Computed values

Q: What does DFT (PBEsol) give for BaBi2Se6 in P-31m?
A: The ΔE_f is -0.45 eV atom⁻¹.

Q: What does MGGAC give for C19H14F6N2 in P-1 (at a pressure of 0.5 GPa)?
A: The calculated E_g^dir is 2.132 eV.

Task: estimate the LAK result for Ta5Cr4 in I4/mmm ((110)-plane biaxial strain: -1%).
Answer: density of states within about 0.2 eV of the Fermi energy 0.788 states/eV per atom

Q: What does DFT-LDA give for LaSnTe3 in P-31m (remark: doubtful)?
A: The hole effective mass m_h* harmonically averaged over directions is 0.503 m₀.

Q: What does r2SCAN+D3(BJ) give for ScSiSe3 in R-3 ((0001)-plane biaxial strain: +3%)?
A: The cell volume per atom is 25.2 A^3/atom.

Task: estimate the optB88-vdW result for HfZrTi6Ge4 in Amm2 (remark: doubtful: it includes the strain energy of another functional's geometry).
Answer: ΔE_f -0.58 eV atom⁻¹

Q: What does DFT (PBEsol) give for CaGa2Sb in P4/mmm?
A: The density of states within about 0.2 eV of the Fermi energy is 0.417 states/eV per atom.

Task: estimate the PET-OMAD-S (machine-learned potential) result for Mg2Zn4Se5Te in Cm.
Answer: Voigt–Reuss–Hill shear modulus 20.76 GPa, aggregate Young's modulus Y (VRH) 55.10 GPa, Poisson's ratio (Hill) 0.327, longitudinal acoustic velocity (polycrystalline average) 4.151 km s⁻¹, polycrystalline shear wave velocity 2.103 km s⁻¹ and elastic Debye temperature θ_D 241.5 K

Task: estimate the rSCAN result for Ca2Al2Se5 in P-3m1 (remark: doubtful: it includes the strain energy of another functional's geometry).
Answer: ΔE_f -1.52 eV atom⁻¹

Task: estimate the r2SCAN+D3(BJ) result for tellurite (TeO2) (-4.5% biaxial (001) strain at constant perpendicular cell length).
Answer: electron band mass 0.45 m₀

Q: What does DFT (PBEsol) give for Hf2MoCd in P4/mmm?
A: The cell volume per atom is 19.2 A^3/atom.

Task: estimate the MACE-MPA-0 (machine-learned potential) result for CoPt in P4/nmm.
Answer: cell volume per atom 13.5 A^3/atom
In the lab, CoPt (P4/mmm) shows a volume of 13.34 Å³/atom (diffraction).

Task: estimate the rVV10 result for C8H6N2S6 in P21/c.
Answer: lowest ω_opt(Γ) (< 0 if imaginary) 24.20 cm-1

Q: What does LAK give for NaHSe in P21/m?
A: The calculated bandgap is 3.40 eV.

Task: estimate the DFT (PBEsol) result for Mg2CrTaN4 in P2/m.
Answer: ΔE_f -1.08 eV atom⁻¹

Q: What does MACE-MPA-0 (machine-learned potential) give for Ba3Bi2N7 in I4/mmm (remark: without LO-TO splitting)?
A: The maximum zone-center phonon frequency (no LO-TO splitting) is 452 cm-1.

Q: What does DFT (PBEsol) give for Ta2TiMoSi4 in Pmm2 (uniaxial strain ε = -0.5% along [010])?
A: The density of states within about 0.2 eV of the Fermi energy is 0.422 states/eV per atom, the E_strained − E_unstrained is 0.209 meV/atom and the tension-positive uniaxial stress is -0.952 GPa.

Task: estimate the r2SCAN meta-GGA result for BaSrZnP2 in Cmc21.
Answer: hole effective mass m_h* harmonically averaged over directions 0.377 m₀

Q: What does HSE06+D3 give for β-KrF2 in P42/mnm (at 2 GPa)?
A: The electron band mass is 1.05 m₀.

Q: What does DFT (PBEsol) give for Cu2BiScSe4 in I-42m?
A: The strong-absorption onset (α = 10 μm⁻¹) is 1.206 eV, the R at 589 nm is 39.48 %, the refractive index at 589 nm is 3.771, the k (589 nm) is 1.470, the refractive index at 193 nm is 1.470 and the k (193 nm) is 1.583.

Task: estimate the TASK result for Zr2TiV6Mn3 in Immm (uniaxial strain ε = +1% along [001]).
Answer: density of states within about 0.4 eV of the Fermi energy 0.967 states/eV per atom

Task: estimate the rMS-RPBEl result for CaPtSb2 in P4/nmm (remark: doubtful: it includes the strain energy of another functional's geometry).
Answer: ΔE_f -0.66 eV atom⁻¹

Task: estimate the vdW-DF2 result for WCrNi6 in Pmm2 (uniaxial strain ε = -2% along [010]).
Answer: calculated bandgap 0.00 eV

Task: estimate the DFT (PBEsol) result for CrV2MoO6 in R3 ((0001)-plane biaxial strain: -0.8%).
Answer: net spin moment 0.06 μ_B/atom